formula & symmetry & case & theory & remark & result & observed \\
\hline
tetragonal As$_{2}$BaBe$_{2}$ & I4/mmm & - & MACE-MPA-0 (machine-learned potential) & - & bulk modulus B 71 GPa & - \\
Pt3Al & Pm-3m & -1.6% biaxial strain in the (110) plane & DFT (PBEsol) & - & mean density of states in a window of roughly ±0.2 eV centred on E$_{F}$ 0.634 states/eV per atom; average v$_{F}$ 3.918 10⁵ m/s; strain-induced change in total energy 10.37 meV atom⁻¹; direction-averaged in-plane stress σ$_{ip}$ (positive for tension) -7.179 GPa & - \\
monoclinic AgCu$_{2}$FrSeTe & Cm & 1:1 superlattice & r²SCAN+D3(BJ)-ATM & - & ε$_{s}$ 6.9 & - \\
trigonal CdTe$_{3}$Zn$_{2}$ & P31m & - & DFT (PBEsol) & doubtful & average electronic part of the relative permittivity 8.788; lattice thermal conductivity (κ$_{xx}$ + κ$_{yy}$ + κ$_{zz}$)/3 at 300 K 5.781 W/mK; lattice thermal conductivity perpendicular to the c axis at 300 K 5.691 W/mK; κ$_{L}$ along the c axis at 300 K 5.963 W/mK; average lattice thermal conductivity of the isotopically pure crystal at 300 K 5.903 W/mK; long-wavelength refractive index n$_{∞}$ averaged over polarisation directions 2.965 & - \\
cubic AlCaRhZr & F$\bar{4}$3m & - & DFT (PBEsol) & - & VRH Poisson's ratio 0.325; longitudinal wave velocity of the polycrystalline aggregate 5.279 km s⁻¹; transverse sound velocity v$_{t}$ of the polycrystalline aggregate 2.687 km s⁻¹; Debye temperature derived from elastic moduli 343.1 K & - \\
monoclinic Bi$_{5}$S$_{12}$Ti$_{2}$ & C2/m & - & BEEF-vdW & - & enthalpy of formation -0.63 eV/atom & - \\
orthorhombic MoPt$_{2}$Ta & Cmmm & - & r²SCAN+SOC & doubtful: it includes the strain energy of another functional's geometry & enthalpy of formation -0.49 eV/atom & - \\
hexagonal BaPtSe & P6$_{3}$/mmc & - & PET-OMAD-S (machine-learned potential) & - & Voigt–Reuss–Hill shear modulus 29.78 GPa; Young's modulus E in the Hill approximation 78.14 GPa; elastic tensor component C$_{11}$ 131.9 GPa; elastic tensor component C$_{12}$ 73.77 GPa; elastic tensor component C$_{13}$ 40.39 GPa; elastic tensor component C$_{33}$ 82.77 GPa & - \\
β-Li3N & P63/mmc & - & DFT (PBEsol) & - & lowest zone-center optical phonon frequency (negative if imaginary) 234.1 cm⁻¹ & - \\
tetragonal AlRu & P4/mmm & - & DFT (PBEsol) & - & volume per atom 13.2 Å³ per atom & AlRu (Pm-3m): volume 13.39 Å³/atom (diffraction) \\
trigonal Ag$_{2}$As$_{4}$Ba$_{3}$Cd$_{2}$ & P$\bar{3}$m1 & - & r2SCAN meta-GGA & - & enthalpy of formation -0.89 eV/atom & - \\
cubic AuInPdTi & F$\bar{4}$3m & - & PET-OMat-S (machine-learned potential) & - & volume per atom 17.6 Å³ per atom & - \\
orthorhombic La$_{2}$PdRh$_{3}$Ti$_{4}$ & Amm2 & - & TPSS & - & mean density of states in a window of roughly ±0.4 eV centred on E$_{F}$ 0.902 states/eV per atom & - \\
orthorhombic Pb$_{5}$Si$_{3}$ & Amm2 & - & DFT (PBEsol) & - & mean density of states in a window of roughly ±0.4 eV centred on E$_{F}$ 0.421 states/eV per atom; max. Γ phonon freq. (computed cell) 445.8 cm⁻¹ & - \\
tetragonal AgSeTl & P4/nmm & - & r²SCAN+SOC & - & calculated VBM–CBM gap 0.53 eV & - \\
tetragonal CIn$_{2}$O & I$\bar{4}$2d & - & r2SCAN meta-GGA & - & volume per atom 16.4 Å³ per atom & - \\